First-principles data

We ran GGA-PBE on C4Ge2HfSi5 (No. 25) ((100) biaxial strain, ε = +0.8%) and found that its V/N is 15 Å3/atom. When GaSbTi (No. 43) is calculated with MACE-MPA-0 (machine-learned potential), the V/N is 18 Å3/atom. When rutile F2Fe (No. 136) is calculated with GGA-PBEsol, the V/N is 12 Å3/atom. Measurements on it find a volume of 12.17 Å³/atom (diffraction). We ran DFT-LDA on cubic BaO3Ti and found that its V/N is 12 Å3/atom. In experiments on it, the volume is 13.14 Å³/atom (298 K, diffraction). We ran GGA-PBEsol on Ru6Si4SrZr (No. 191) (at 4 GPa) and found that its V/N is 15 Å3/atom. When InSb is calculated with MACE-MPA-0 (machine-learned potential), the V/N is 36 Å3/atom. Experimentally, it has a volume of 33.85 Å³/atom (diffraction). When C14 Laves phase TiFe2 (P63/mmc) is calculated with PET-OMat-S (machine-learned potential), the V/N is 13 Å3/atom. Experimentally, TiFe2 (P63/mmc) has a volume of 12.89 Å³/atom (diffraction). When CdMg2O6Zn3 (No. 156) ((11-20) biaxial strain, ε = +2%) is calculated with MACE-MPA-0 (machine-learned potential), the V/N is 11 Å3/atom. When Co3Fe3Pt2 (No. 47) (+2.25% [100] uniaxial strain) is calculated with MACE-MPA-0 (machine-learned potential), the V/N is 13 Å3/atom. We ran DFT-LDA on As2I3P5 (No. 8) (at 4 GPa) and found that its V/N is 22 Å3/atom. We ran PET-OMAD-S+D3(BJ) (machine-learned potential) on Cs2PbSnCl6 (P4/m) (-1% uniaxial strain along [110]) and found that its V/N is 32 Å3/atom. We ran DFT-LDA on ordered MoSe1.5Te0.5 (No. 156) and found that its V/N is 21 Å3/atom.